Calculated properties

r2SCAN run on Ge2 Ni1 Pd1 (P21/m, no. 11), 12 GPa finished: electronic DOS in a window of about ±0.2 eV centered on the Fermi energy = 0.293 states/eV per atom
PBEsol run on ordered BaZr0.75Ti0.25O3 (P4/mmm, no. 123), 8 GPa (remark: doubtful) finished: harmonic mean of the directional hole effective masses = 1.334 m₀
HSE06 run on Sc2AsTe (R-3m), +1% uniaxial strain along [11-20] finished: theoretical band gap = 0.00 eV
LDA run on Au7Pb (Fm-3m) finished: compression modulus = 158 GPa
PBEsol run on O2 Sr1 (Pnma, no. 62), -1.6% (001) biaxial strain finished: volume = 17.0 Å^3/atom; vs experimental value: unstrained O2 Sr1 (I4/mmm): volume = 13.76 Å³/atom (diffraction)
HSE06 run on NaFeHfTe4 (Cm) finished: magnetization M = 0.15 μ_B/atom
HSE06 run on Cd3 Pb1 S4 (Pm, no. 6) finished: theoretical band gap = 1.68 eV
PBEsol run on SrMgO4 (C2), +1% biaxial strain in the (100) plane finished: E_onset (α = 10 μm⁻¹) = 3.474 eV, spectral reflectance at 589 nm = 10.80 %, index of refraction n for 589 nm light = 1.979, optical constant k at λ = 589 nm = 0.000, index of refraction n for 193 nm light = 2.236, optical constant k at λ = 193 nm = 0.200
HSE06 run on Cs2 H6 Si1 (Fm-3m, no. 225), under uniaxial strain of -1% in the [001] direction finished: theoretical smallest direct gap = 3.784 eV, E_strained − E_unstrained = 0.152 meV per atom, σ (uniaxial, tension positive) = -0.222 GPa
HSE06 run on Ca1 Fe1 Li1 O3 (C2, no. 5) finished: magnetization M = 0.00 μ_B/atom
PET-OMAD-S (machine-learned potential) run on ordered Ca2Cu4Si0.5Ge0.5As3 (I-42m, no. 121) finished: volume = 16.9 Å^3/atom
r2SCAN run on Au1 Cu1 Pd6 (P4/mmm, no. 123), under uniaxial strain of +1.2% in the [001] direction finished: lattice constant a = 3.886 Å, cell parameter along the c axis = 7.875 Å, ρ_calc = 12.55 g/cm³, average nearest-neighbour interatomic distance = 2.718 Å, shortest Cu nearest-neighbour distance = 2.708 Å, first-shell Cu bond distance (max.) = 2.748 Å
PBEsol run on Mg3 O1 Se2 (Immm, no. 71) finished: harmonic mean of the directional hole effective masses = 0.522 m₀, median photon energy hν for optical transitions = 6.037 eV
PET-OMat-S (machine-learned potential) run on Al1 Ca6 O2 Sn1 (Fm-3m, no. 225) finished: lowest zone-center optical phonon frequency (negative if imaginary) = 64.74 1/cm
rMS-RPBEl run on Au4 Bi1 In2 Sb1 (Cmme, no. 67) (remark: doubtful) finished: electronic DOS in a window of about ±0.4 eV centered on the Fermi energy = 0.411 states/eV per atom
BLYP run on Ag3 Co1 Sc4 (P4/mmm, no. 123) finished: magnetization M = 0.05 μ_B/atom
MACE-MPA-0 (machine-learned potential) run on Cl1 Mo1 O3 Rb1 (P21/m, no. 11) finished: volume = 24.1 Å^3/atom
PBEsol run on Ag2 Co1 Cu1 (P4/mmm, no. 123) finished: volume = 13.9 Å^3/atom
GW (G0W0@r2SCAN) run on C2 N2 Te3 (Pnma, no. 62), 2 GPa finished: theoretical smallest direct gap = 2.753 eV
SevenNet-0 (machine-learned potential) run on Cu1 F6 Pt1 (P-1, no. 2) (remark: doubtful) finished: compression modulus = 33 GPa
LDA run on Fe1 Te1 (P63/mmc, no. 194) finished: electronic DOS in a window of about ±0.2 eV centered on the Fermi energy = 0.829 states/eV per atom, Fermi velocity averaged over the Fermi surface = 3.347 10⁵ m/s, spin polarization P close to the Fermi level = -9.87 %, largest local magnetic moment (spin contribution) = 1.109 μB; vs experimental value: Fe1 Te1 (P4/nmm): ordered moment = 2 μB (for Fe)
SevenNet-0 (machine-learned potential) run on Mg6Pd2AlGa (Pmm2), +1% uniaxial strain along [010] (remark: doubtful: it relaxed to a cell whose proportions differ from the given one's by over 8%) finished: volume = 19.6 Å^3/atom
LDA run on CrGeO3 (Pmma), spins alternating (100) planes finished: volume = 11.5 Å^3/atom
LDA run on FeCo2Ni (I-4m2) (remark: without LO-TO splitting) finished: maximum zone-center phonon frequency (no LO-TO splitting) = 292 1/cm